First-principles data

## AuCu4Sn (F-43m)
r2SCAN results
remark: without LO-TO splitting
highest-frequency Γ mode without LO–TO splitting: 311 cm^-1

## Cu3Au-type Ni3In
HISS results
electronic density of states near the Fermi level (within about 0.2 eV): 0.297 states/eV per atom
near-E_F spin polarization: -1.39 %
largest local magnetic moment (spin contribution): 0.571 Bohr magnetons

## CdZnO2 (P3m1)
PBEsol results
remark: without LO-TO splitting
highest-frequency Γ mode without LO–TO splitting: 547 cm^-1

## Sn3AsO4F3 (R3)
LDA results
conduction-band effective mass: 1.08 m_e

## HgPb2ZnTe4 (C2/m)
r2SCAN+rVV10 results
electronic density of states near the Fermi level (within about 0.2 eV): 0.186 states/eV per atom

## CdGa4Bi4Se (R3m)
MACE-MPA-0 (machine-learned potential) results
atomic volume: 32.1 Å³/atom

## blue gold (AuIn2)
rev-vdW-DF2 results
atomic volume: 24.3 Å³/atom
expt.: volume = 22.91 Å³/atom (diffraction)

## Mg3TeS2 (Cmc21)
PET-OMat-S (machine-learned potential) results
formation enthalpy: -1.23 eV per atom

## NiCuAl (Amm2)
PBEsol results
wavenumber of the lowest-lying optical phonon at the Brillouin zone centre (negative if imaginary): 80.47 cm^-1

## LiRuF6 (P312)
PBEsol results
remark: doubtful
direction-averaged hole mass m_h (harmonic mean): 5.096 m_e

## Ti3Ru2Ga (P4/mmm), at the lattice parameters of Ti3Fe2Ga
vdW-DF-cx results
electronic density of states near the Fermi level (within about 0.2 eV): 0.427 states/eV per atom

## MnBeGeSiAs4 (I-4)
BEEF-vdW results
formation enthalpy: -0.06 eV per atom